## orthorhombic barium indate, substitutional Zn impurity at the In site (6-fold site), 1 out of 8
vdW-DF-C09 results
remark: doubtful: the moment doesn't fit the electron count, so bands are partly filled on this k-mesh
computed largest eigenvalue gap in the neighborhood of the Fermi level: 0.858 eV
computed gap between the highest occupied and lowest unoccupied levels: 0.000 eV
experiment: Ba2In2O5 (Ima2): optical gap 2.94 eV (at an unstated temperature, by diffuse reflectance spectroscopy, on a polycrystal)

## ScLiC2O6 [R-3, rhombohedral]
LDA results
computed largest eigenvalue gap in the neighborhood of the Fermi level: 3.830 eV
computed gap between the highest occupied and lowest unoccupied levels: 3.830 eV